Computed values

With SevenNet-l3i5 (machine-learned potential), we obtain for Pd7PtSn (Fmm2) a bulk modulus of 165 GPa. With GGA-PBEsol, we obtain for InAu2Sb (R-3m, #166) a bulk modulus of 86 GPa. Calculations on Cs2PdH4 (P42/mnm, #136) with r²SCAN yield a bulk modulus of 13 GPa. With PET-OMat-S (machine-learned potential), we obtain for FeOsIn6 (Pmn21) a bulk modulus of 76 GPa. Calculations on MgYAu2 (P4/mmm, #123) with r²SCAN yield a bulk modulus of 87 GPa. With GGA-PBEsol, we obtain for MgHgS2 (Cm, #8) a bulk modulus of 56 GPa. With PET-OMat-S (machine-learned potential), we obtain for Zr2RuPd (P4/mmm, #123) a bulk modulus of 150 GPa. With GGA-PBEsol, we obtain for Fe3PtPd2 (Pmmm, #47) a bulk modulus of 205 GPa. Calculations on Cd2Zn4STe5 (Cm, #8) with PET-OMat-S (machine-learned potential) yield a bulk modulus of 42 GPa. With HSE, we obtain for IrPdPtAgO6 (R3, #146) a bulk modulus of 189 GPa. With PET-MAD-S 1.6 (machine-learned potential), we obtain for Ti3Si5C8 (R3m) (remark: doubtful: the cell is unstable against strain in DFT) a bulk modulus of 189 GPa. With GGA-PBEsol, we obtain for TaCu2Zn3 (P4/mmm, #123) a bulk modulus of 151 GPa. Calculations on Sc4InGaN2 (P-6m2, #187) with GGA-PBEsol yield a bulk modulus of 112 GPa. Calculations on Sc4Sb2PS (Cmmm, #65) with r²SCAN yield a bulk modulus of 81 GPa. Calculations on Ta2CrMn3 (R-3m) with GGA-PBEsol yield a bulk modulus of 249 GPa. Calculations on Pd2InPb3 (Fmm2, #42) with MACE-MPA-0 (machine-learned potential) yield a bulk modulus of 60 GPa. With GGA-PBEsol, we obtain for Ag2AlGaSSe3 (P1, #1) a bulk modulus of 50 GPa. Calculations on BaIr4Si4 (I4/m, #87) with SevenNet-l3i5 (machine-learned potential) yield a bulk modulus of 147 GPa. With PET-OMat-S (machine-learned potential), we obtain for Fe4Pt5 (I4/mmm, #139) a bulk modulus of 193 GPa. With PET-OMat-S (machine-learned potential), we obtain for Co5Pd2Ni (R3m, #160) a bulk modulus of 185 GPa. With MACE-MPA-0 (machine-learned potential), we obtain for YNi4Sn6 (I-42m, #121) a bulk modulus of 84 GPa. Calculations on La4SiGeBr4 (P2/m, #10) with MACE-MPA-0+D3(BJ) (machine-learned potential) yield a bulk modulus of 21 GPa. With PET-MAD-S 1.6 (machine-learned potential), we obtain for WTa2Nb4 (C2/m, #12) a bulk modulus of 127 GPa. With MACE-MPA-0 (machine-learned potential), we obtain for Hf6Zr2N (Fm-3m) a bulk modulus of 112 GPa. Calculations on RuCoNi (C2/m, #12) with MACE-MPA-0 (machine-learned potential) yield a bulk modulus of 230 GPa. When ZrGeO4 (I41/a) is measured, the bulk modulus is 238 GPa (high-pressure angle-dispersive powder X-ray diffraction). With HSE, we obtain for ZrGeO4 (P4/nbm, #125) a bulk modulus of 243 GPa. Calculations on K2TeI3Br (Fmm2, #42) with GGA-PBEsol yield a bulk modulus of 10 GPa. Calculations on Zn2SnGeS6 (R3) with PET-MAD-S 1.6+D3(BJ) (machine-learned potential) yield a bulk modulus of 48 GPa. With GGA-PBEsol, we obtain for TaNb11 (Immm, #71) a bulk modulus of 184 GPa. With GGA-PBEsol, we obtain for Ta5Mo3 (P4/mmm, #123) a bulk modulus of 235 GPa. With PET-OMat-S+D3(BJ) (machine-learned potential), we obtain for InGa3Al6As6Sb4 (C2, #5) a bulk modulus of 60 GPa. With SevenNet-0 (machine-learned potential), we obtain for Hf3CoNi2Al3 (P-62m) a bulk modulus of 129 GPa.